DFT results

r²SCAN run on Y31RuAg32 (Im-3m, No. 229) finished: rigidity modulus = 25 GPa, modulus of elasticity = 67 GPa
RPBE run on Pd3Te8(10-11) slab (R-3, No. 148), slab: large finished: RPBE ΔE_ads(*H) = 0.40 eV, RPBE ΔE_ads(*O) = 1.81 eV, difference in energy of adsorption (H minus O) at the GGA-RPBE level = -1.41 eV
HSE06 with spin-orbit coupling where it matters, averaged at 300 K, over all directions run on stannite-type Cu2ZnGeS4 finished: average hole effective mass (HSE06) = 0.75 m₀
r²SCAN run on Ag2CuPO4 (P1, No. 1) finished: D_calc = 6.10 g/cc, E_hull (compound itself excluded from the hull) = 67 meV per atom, cohesive energy (E_coh) = 4.30 eV/atom
r²SCAN+rVV10 run on Bi4SiSe7 (P-3m1, No. 164) finished: computed band gap Eg = 0.6 eV
r²SCAN+rVV10 run on CdZn2S3 (Cmc21) finished: computed band gap Eg = 2.3 eV
r²SCAN run on LaAlTeO6 (P-31c), (11-24) surface finished: surface energy per unit area = 1.3 J/m2
vdW-DF-cx run on Ba2CuCd (P63/mmc, No. 194) finished: computed band gap Eg = 0.0 eV
r²SCAN run on Hf5MoSi4 (P4/m), (201) surface (remark: on (201), with the saddle 1.00 eV below the gas) finished: DFT-r2SCAN reaction barrier for H2O dissociation starting from the free molecule and clean surface = 0.00 eV
r²SCAN run on Pr3GaO6 (Cmc21, No. 36) finished: E_f = -3.3 eV/atom
r²SCAN run on Ba3Mg4Ag4 (Immm, No. 71) finished: D_calc = 4.96 g/cc, E_hull (compound itself excluded from the hull) = 20 meV per atom, cohesive energy (E_coh) = 2.42 eV/atom, electronic density of states at the Fermi level N(EF) = 0.56 per eV per atom
HSE run on hexagonal GaTe (P63/mmc, No. 194) finished: computed lowest direct bandgap = 1.26 eV, computed E_gap with SO coupling = 0.62 eV [observed: GaTe (P63/mmc): smallest direct gap 1.45 eV (film, optical transmission)]
r²SCAN run on Ti3Ta2B6(111) slab (Cmmm, No. 65) finished: E_vac − EF = 4.3 eV
GGA-PBEsol run on LuScRu2 (Fm-3m, No. 225) finished: magnetic moment per atom = 0.0 μB per atom
r²SCAN run on Pd8Bi (I4/mmm, No. 139) finished: K0 = 166 GPa
r²SCAN run on Hf2Zr2O (Cmce) finished: D_calc = 9.86 g/cc, E_hull (compound itself excluded from the hull) = 15 meV per atom, cohesive energy (E_coh) = 6.59 eV/atom, electronic density of states at the Fermi level N(EF) = 0.47 per eV per atom